rock-salt HfN in Fm-3m, at 10 GPa / LDA / cell volume per atom: 10.8 A^3/atom [observed: HfN (Fm-3m) at ambient pressure: volume 11.53 Å³/atom (diffraction)]
In in P6$_3$/mmc, hexagonal / LDA / electronic density of states near the Fermi level (within about 0.2 eV): 0.445 states/eV per atom
manganese zinc selenide MnZnSe$_2$ in C2/m, monoclinic / PBEsol+U / max. atomic spin moment m$_s$: 4.482 Bohr magnetons
sodium gold cadmium sulfide Na$_2$Au$_4$CdS$_4$ in Ibam, orthorhombic / PET-MAD-S 1.6 (machine-learned potential) / Hill shear modulus: 6.78 GPa / isotropic Young's modulus in the Voigt–Reuss–Hill (VRH) scheme: 19.05 GPa / ν$_{VRH}$: 0.405 / aggregate compressional wave velocity V$_P$: 2.427 km s⁻¹ / speed of sound (shear waves, polycrystal): 0.972 km s⁻¹ / θ$_D$ from the mean sound velocity: 115.9 K
Ti2NbVSi4 in Pmmm, -3% biaxial strain in the (001) plane / r2SCAN / calculated electronic band gap: 0.00 eV
layered hexagonal AlN, relaxed from P63/mmc / PBE+D3(BJ) / average high-frequency dielectric constant: 4.615 / n$_∞$ (orientational average): 2.148 / optical birefringence (extraordinary minus ordinary): 0.108 [observed: AlN (P63mc): electronic permittivity 4.6; AlN (phase not stated): refractive index 2.2 (single crystal, approximate, nearly constant over 400-600 nm)]
hafnium niobium titanium silicide HfNbTi$_2$Si$_4$ in Pmmm, orthorhombic, -0.8% isotropic strain within the (100) plane / PET-OMat-S (machine-learned potential) / cell volume per atom: 15.7 A^3/atom
MoReS4 in P-6m2, at 2 GPa / revPBE / calculated electronic band gap: 0.00 eV
B2 InTe / PBEsol / density: 7.422 g cm⁻³ / mean nearest-neighbour (NN) spacing: 3.278 Å / a: 3.785 Å / closest interatomic contact involving indium: 3.278 Å [observed: InTe (I4/mcm): density 6.29 g/cm³ (298 K)]
ordered Sc$_{0.6}$In$_{0.4}$N in I4/mmm, tetragonal, +1.5% [001] uniaxial strain / PBE / average electron effective mass: 0.30 mₑ
scandium indium gallium nitride Sc$_2$InGa$_3$N$_6$ in Pm, monoclinic, -1% isotropic strain within the (001) plane / PBEsol / maximum first-shell bond length around gallium: 2.188 Å / (001) out-of-plane strain: 0.477 %
Li1 O2 Sb1 in C2/c, monoclinic / HSE06@PBE / calculated lowest direct bandgap: 3.041 eV